{"formula": "CuZn2GaTe4", "sg": "I-42m, tetragonal", "xc": "an optimally tuned hybrid (PBE-based)", "short-range HFX fraction α_SR (tuned) [%]": 29.9, "spread Ω of the Wannier function used in the optimal tuning [Å²]": 7.00}
{"formula": "GaAlN2", "sg": "Pna21, orthorhombic", "observed": "Al0.5Ga0.5N (alloy, P63mc): electronic permittivity = 4.4 (film, in the basal plane, infrared ellipsometry)", "xc": "r2SCAN", "ε_elec from r2SCAN": 4.74}
{"formula": "PrTi6Sb7O24", "sg": "P1", "case": "(101) surface", "xc": "r2SCAN", "surface energy per unit area [J/m2]": 0.9}
{"formula": "KDySe2", "sg": "R-3m, rhombohedral", "xc": "r²SCAN+rVV10", "G [GPa]": 28, "Young's modulus (Y) [GPa]": 69}
{"formula": "CuNiMnO4", "sg": "P4322", "case": "(110) surface", "xc": "r²SCAN+U", "surface energy per unit area [J/m2]": 1.1}
{"formula": "chalcopyrite CuBS2", "observed": "band gap = 3.61 eV (powder, UV-Vis diffuse reflectance)", "xc": "HSE06+D3", "calculated band gap [eV]": 2.6}
{"formula": "CsHg(NO3)Cl2 (10-12)", "sg": "P63/mmc, hexagonal", "xc": "band alignment in G0W0 (on r²SCAN's bands)", "ionization energy (G0W0) [eV]": 8.84, "depth of the G0W0 quasiparticle conduction band edge below the vacuum level [eV]": 2.67}
{"formula": "TiCu3", "sg": "Pmmn, orthorhombic", "xc": "r2SCAN", "theoretical density [g cm⁻³]": 7.82, "energy relative to the most stable decomposition products [meV per atom]": 7, "DOS at the Fermi level [per eV per atom]": 0.65}